DFT-HSE06 predicts that triclinic Y$_2$Zr$_5$O$_{13}$ in P1 has a calculated E$_g$^dir of 5.62 eV and a calculated E$_{gap}$ with SO coupling of 5.54 eV.
DFT-HSE06 predicts that orthorhombic Bi$_2$Sc$_2$HfSnO$_{12}$ in Cmm2 has a calculated E$_g$^dir of 2.79 eV and a calculated E$_{gap}$ with SO coupling of 2.83 eV.
DFT-HSE06 predicts that cubic BaF2 in Fm-3m has a calculated E$_g$^dir of 8.87 eV and a calculated E$_{gap}$ with SO coupling of 8.74 eV. Measurements on BaF2 (Fm-3m) find a smallest direct gap of 11.0 eV (fluorite, single crystal, Γ15-Γ1 interband transition, above exciton peak, reflection spectra) and a band gap of 10.5 eV.
DFT-HSE06 predicts that tetragonal Zn$_2$PI in I-42d has a calculated E$_g$^dir of 2.74 eV, a calculated E$_{gap}$ with SO coupling of 2.58 eV, a theoretical density of 4.56 g/cc and an energy above the convex hull of competing phases of -12 meV per atom.
DFT-HSE06 gives monoclinic K$_8$Zn$_4$Ge$_4$O$_{15}$(O$_2$) in P2$_1$ a calculated E$_g$^dir of 4.62 eV.
DFT-PBEsol gives tetragonal BaNiC$_2$ in I-4m2 a calculated E$_g$^dir of 0.41 eV.
DFT-HSE06 predicts that trigonal Rb$_2$BaO$_2$ in P-3m1 has a calculated E$_g$^dir of 2.17 eV and a calculated E$_{gap}$ with SO coupling of 1.79 eV.
DFT-HSE06 gives rhombohedral sodium metaniobate in R3c a calculated E$_g$^dir of 4.30 eV and a calculated E$_{gap}$ with SO coupling of 4.28 eV. When NaNbO3 (Pbcm) is measured, the smallest direct gap is 4.45 eV (295 K, spectroscopic ellipsometry) and the optical gap is 3.5 eV (at an unstated temperature, by electron energy-loss spectroscopy, on a polycrystal).
DFT-HSE06 predicts that Bi2MgCdZnBr12 in P312 has a calculated E$_g$^dir of 3.86 eV.
DFT-HSE06 gives monoclinic AlZrF$_7$ in P2$_1$/c a calculated E$_g$^dir of 8.11 eV.
DFT-HSE06 gives monoclinic TaS$_2$Br$_2$ in C2/m a calculated E$_g$^dir of 2.44 eV.
r²SCAN+U predicts that Cs2CrO4 in P-3m1 has a calculated E$_g$^dir of 3.47 eV.
DFT-HSE06 gives MgLi2SiTe2Se2 in Pc a calculated E$_g$^dir of 3.05 eV and a calculated E$_{gap}$ with SO coupling of 2.83 eV.
HSEsol predicts that monoclinic copper germanium sulphide has a calculated E$_g$^dir of 1.38 eV, a theoretical density of 4.56 g/cc and an energy above the convex hull of competing phases of -29 meV per atom. As measured, Cu2GeS3 (Cc) has a band gap of 1.59 eV (exciton photoluminescence) and a density of 4.36 g/cm³.
DFT-HSE06 predicts that SrRuO4 in I41/amd has a calculated E$_g$^dir of 2.64 eV.
DFT-r2SCAN predicts that CuScTi9O20 in C2/m has a calculated E$_g$^dir of 1.14 eV.